{"compound": "Ga", "space_group": "Cmce", "method": "DFT (PBEsol)", "atomic volume [A^3/atom]": 19.0, "experiment": "volume = 19.59 Å³/atom (diffraction)"}
{"compound": "GeSi₂Sn", "space_group": "P4̄m2", "system": "-2% biaxial strain in the (001) plane", "method": "DFT (LDA)", "atomic volume [A^3/atom]": 23.0}